Computed values

| crystal | symmetry | functional | remark | result | observed |
|---|---|---|---|---|---|
| ScMnNi4 | Cmmm | r2SCAN meta-GGA | - | max. atomic moment 3.42 Bohr magnetons; magnetisation μ_0M 0.71 T; unsigned degree of spin polarisation at E_F 33 %; lowest energy among non-FM spin configurations, referenced to FM 42 meV per magnetic atom | - |
| NaTiH4 | P4/mmm, #123 | r2SCAN meta-GGA | - | max. atomic moment 0.44 Bohr magnetons; magnetisation μ_0M 0.00 T; unsigned degree of spin polarisation at E_F 0.0 %; lowest energy among non-FM spin configurations, referenced to FM -24 meV per magnetic atom | - |
| Ca4MnO5 | R-3m, #166 | r²SCAN+U | - | max. atomic moment 4.32 Bohr magnetons; magnetisation μ_0M 0.00 T; lowest energy among non-FM spin configurations, referenced to FM -38 meV per magnetic atom | - |
| ThMnNi4 | Pmma | r2SCAN meta-GGA | - | max. atomic moment 3.50 Bohr magnetons; magnetisation μ_0M 0.63 T; unsigned degree of spin polarisation at E_F 39 %; lowest energy among non-FM spin configurations, referenced to FM 28 meV per magnetic atom | - |
| TcO(SO4)·H2O | P-1 | r2SCAN meta-GGA | - | max. atomic moment 1.48 Bohr magnetons; magnetisation μ_0M 0.00 T; lowest energy among non-FM spin configurations, referenced to FM -100 meV per magnetic atom | - |
| CsV2Se2F | P4/mmm | r2SCAN meta-GGA | - | max. atomic moment 2.08 Bohr magnetons; magnetisation μ_0M 0.00 T; lowest energy among non-FM spin configurations, referenced to FM -325 meV per magnetic atom | - |
| Fe3Mo5N8 | R3m, #160 | r2SCAN meta-GGA | - | max. atomic moment 3.14 Bohr magnetons; magnetisation μ_0M 0.00 T | - |
| TlMn3CrO8 | R-3m, #166 | r2SCAN meta-GGA | - | max. atomic moment 2.57 Bohr magnetons; magnetisation μ_0M 0.00 T; lowest energy among non-FM spin configurations, referenced to FM -3 meV per magnetic atom | - |
| Rb2ReCl6 | Fm-3m | r²SCAN+rVV10 | - | max. atomic moment 1.82 Bohr magnetons; magnetisation μ_0M 0.00 T; lowest energy among non-FM spin configurations, referenced to FM -13 meV per magnetic atom | - |
| MgFeMo2O8 | P2, #3 | r²SCAN+U | - | max. atomic moment 3.41 Bohr magnetons; magnetisation μ_0M 0.00 T; lowest energy among non-FM spin configurations, referenced to FM -2.8 meV per magnetic atom | - |
| CuV2O6 | P-1, #2 | r²SCAN+U | the magnetic order is undecided | max. atomic moment 0.65 Bohr magnetons; magnetisation μ_0M 0.00 T; lowest energy among non-FM spin configurations, referenced to FM 0.0 meV per magnetic atom | ordered moment = 0.72 μB (triclinic, for Cu, 0 K, powder neutron diffraction with NMR extrapolation) |
| LiCrMoF6 | C2/c, #15 | GGA-PBE | - | max. atomic moment 3.07 Bohr magnetons; magnetisation μ_0M 0.10 T; lowest energy among non-FM spin configurations, referenced to FM -10.4 meV per magnetic atom | - |